Computed values

Crystal	Space group	Theory	Remark	Result	expt.
Pt₂Si₃	P6₃/mmc	rev-vdW-DF2	has imaginary modes	formation energy -0.5 eV/atom	-
Nb₃Cl₇	Cmce	optB88-vdW//rev-vdW-DF2	not checked against measurements	formation energy -1.5 eV/atom	-
HfB₂	P6/mmm	optB86b-vdW on r²SCAN geometries	-	formation energy -1.0 eV/atom	formation enthalpy -80 kcal/mol (298 K)
Hf₂Al	I4/mcm	rev-vdW-DF2	-	formation energy -0.3 eV/atom	-
Pd₇P₃	R-3	rev-vdW-DF2	not checked against measurements; counts from a falsely ferromagnetic state of an element	formation energy (from solid Pd and black phosphorus) -0.5 eV/atom	-
NbI₃	P6₃/mcm	r²SCAN+rVV10//rev-vdW-DF2	not checked against measurements; has imaginary modes; open d shells are described poorly without a U	formation energy (from solid Nb and I₂ gas) -0.9 eV/atom	-
IrP2	P21/c	RPBE//rev-vdW-DF2	not checked against measurements	formation energy (from solid Ir and black phosphorus) -0.7 eV/atom	-
hexagonal WC	P-6m2	optB88-vdW//rev-vdW-DF2	not checked against measurements	formation energy -0.2 eV/atom	formation enthalpy -40.2 kJ/mol (298 K)
Ru₄Si₃	Pnma	rev-vdW-DF2	-	formation energy -0.5 eV/atom	-
rutile RhO₂	-	RPBE//rev-vdW-DF2	not checked against measurements; open d shells are described poorly without a U	formation energy -0.6 eV/atom	formation enthalpy -245 kJ/mol, or -0.846 eV per atom (extrapolated from measurements at 850 to 1,050 K, at 298 K, from a solid-state electrochemical cell's emf)
rhombohedral Al₄C₃	-	optB88-vdW//rev-vdW-DF2	not checked against measurements	formation energy -0.2 eV/atom	formation enthalpy -209 kJ/mol (298 K)
epsilon-HfH2	I4/mmm	RPBE//rev-vdW-DF2	not checked against measurements	formation energy -0.4 eV/atom	formation enthalpy -142 kJ/mol, or -0.4906 eV/atom (H2 reaction calorimetry at 334 K)
AlI₃	P2₁/c	RPBE//rev-vdW-DF2	not checked against measurements	formation energy (from solid Al and I₂ gas) -0.7 eV/atom	-
L12 NbZn₃	-	r²SCAN+rVV10//rev-vdW-DF2	not checked against measurements	formation energy -0.2 eV/atom	-
TaB₂	P6/mmm	r²SCAN+rVV10 on rescaled r²SCAN geometries	-	formation energy -0.7 eV/atom	formation enthalpy -52 kcal/mol, or -0.752 eV/atom (AlB2 type, 298 K)
α-Ta₂C	-	r²SCAN+rVV10//rev-vdW-DF2	not checked against measurements	formation energy -0.7 eV/atom	formation enthalpy -51 kcal/mol, or -0.737 eV/atom (298 K)
gamma′-Ni3Al	Pm-3m	r²SCAN+rVV10//rev-vdW-DF2	-	formation energy -0.4 eV/atom	formation enthalpy -153 kJ/mol (298 K, Knudsen effusion mass spectrometry)
Hf₂Si	I4/mcm	rev-vdW-DF2	-	formation energy -0.7 eV/atom	formation enthalpy -188.3 kJ/mol
Pt₃O₄	Pm-3n	optB88-vdW//rev-vdW-DF2	not checked against measurements; open d shells are described poorly without a U	formation energy -0.6 eV/atom	Pt3O4 (cubic): formation enthalpy -163 kJ/mol
Zn3N2	Ia-3	RPBE//rev-vdW-DF2	not checked against measurements	formation energy 0.2 eV/atom	formation enthalpy -23 kJ/mol (cubic)
orthorhombic W₂C	-	RPBE//rev-vdW-DF2	not checked against measurements	formation energy 0.0 eV/atom	W2C (P-3m1): formation enthalpy -26.4 kJ/mol, or -0.0912 eV/atom (298 K)
FeSi-type PtAl	-	r²SCAN+rVV10//rev-vdW-DF2	-	formation energy -1.1 eV/atom	formation enthalpy -199.9 kJ/mol (quoted from the de Boer and Pretorius compilations)
V4O7	P-1	rev-vdW-DF2	not checked against measurements; open d shells are described poorly without a U	formation energy -2.5 eV/atom	formation enthalpy -631 kcal/mol (298 K)
Ta₅B₆	Cmmm	rev-vdW-DF2	not checked against measurements	formation energy -0.8 eV/atom	-